DFT results

| formula | symmetry | method | remark | volume [Å³ per atom] | lab value |
|---|---|---|---|---|---|
| B2 BrTl | - | OFR2 | - | 30.3 | volume = 31.52 Å³/atom (diffraction) |
| intermetallic Y5Sn3 | P6_3/mcm, No. 193 | r2SCAN | - | 28.7 | volume = 28.03 Å³/atom (diffraction) |
| β-Cl4Se | - | r2SCAN | - | 28.8 | volume = 27.18 Å³/atom (diffraction) |
| α-GeSe | - | RPBE | it relaxed far from the starting structure | 36.8 | volume = 22.91 Å³/atom (diffraction) |